{"formula": "SnF2", "sg": "Pna21", "xc": "r2SCAN meta-GGA", "magnetic moment [μB per atom]": 0.00}
{"formula": "Li2LuSbS4", "sg": "R-3m", "xc": "HSE06 hybrid DFT", "volume [Å³ per atom]": 19.8}
{"formula": "Na2NiP2", "sg": "P21/c", "xc": "r2SCAN meta-GGA", "magnetic moment [μB per atom]": 0.00}
{"formula": "Pb2MgWO6", "sg": "R3", "xc": "HSE06 hybrid DFT", "remark": "without LO-TO splitting", "highest zone-center phonon [cm⁻¹]": 842}
{"formula": "CuHgSI", "sg": "Pmc21", "xc": "r2SCAN+D4", "formation energy [eV per atom]": -0.25}
{"formula": "Ag2Nb3TeS6", "sg": "Amm2", "xc": "r2SCAN meta-GGA", "magnetic moment [μB per atom]": 0.00}
{"formula": "InTiTaO6", "sg": "Pc", "xc": "HSE06 hybrid DFT", "calculated band gap [eV]": 4.16}
{"formula": "Zn5Sb2Br4", "sg": "P31m", "xc": "r2SCAN+rVV10, with polar phonons by Feynman's polaron", "mass of the electrons' large polaron [mₑ]": 0.214, "mass of the holes' large polaron [mₑ]": 0.960}
{"formula": "Na2Zn(CO3)2", "sg": "R-3", "xc": "HSE06 hybrid DFT", "calculated band gap [eV]": 5.74}
{"formula": "CsCu3O2", "sg": "P-3m1", "xc": "r2SCAN, of the electrons alone, at long wavelengths", "refractive index": 2.120, "birefringence": 0.557}
{"formula": "InAlCl4", "sg": "I41/a", "xc": "HSE06+D3", "volume [Å³ per atom]": 30.5, "expt.": "InAlCl4 (Pnma): volume = 29.78 Å³/atom (298 K, diffraction)"}
{"formula": "RuOsSi2", "sg": "Fm-3m", "xc": "r2SCAN meta-GGA", "calculated band gap [eV]": 0.00}
{"formula": "Ta3GaB4", "sg": "Pmmm", "xc": "r2SCAN meta-GGA", "density [g/cm³]": 12.62, "cohesive energy [eV/atom]": 6.99, "states at Fermi level [per eV per atom]": 0.419}
{"formula": "RbLiS", "sg": "Pnma", "xc": "r2SCAN meta-GGA", "formation energy [eV per atom]": -1.37}
{"formula": "Ni6Ga2C", "sg": "Fm-3m", "xc": "r2SCAN meta-GGA", "width of the hyperbolic range of photon energy [eV]": 0.00, "chroma C*": 12, "lightness L*": 77, "redness a*": -4, "yellowness b*": 11, "least plasma energy over polarisations [eV]": 4.27}
{"formula": "MgBe2Br6", "sg": "C2/m", "xc": "r2SCAN meta-GGA", "electronic permittivity": 3.39}